Calculated properties

According to hybrid DFT (HSE06), NiAu$_{3}$ (space group P4/mmm) (-4.5% biaxial strain in the (001) plane, other dimensions held) (remark: without LO-TO splitting) has a top optical phonon of 256 cm-1.

At the PET-MAD-S 1.6+D3(BJ) (machine-learned potential) level, orthorhombic SiS2 (space group Ibam) (-1.5% uniaxial strain along [100]) (remark: without LO-TO splitting) shows a top optical phonon of 627 cm-1. In experiments on unstrained SiS2 (bulk chain structure of edge-sharing tetrahedra, Ibam), the highest zone-centre phonon is 630 cm⁻¹ (Raman).

At the PET-OMat-S (machine-learned potential) level, ordered Sr$_{0.5}$Ca$_{0.5}$IrFeGe$_{2}$ (space group C222) (remark: without LO-TO splitting) shows a top optical phonon of 270 cm-1.

At the DFT (r2SCAN) level, ordered MgSnP$_{1.5}$As$_{0.5}$ (space group C2) (+1.5% biaxial strain in the (001) plane) (remark: without LO-TO splitting) shows a top optical phonon of 349 cm-1.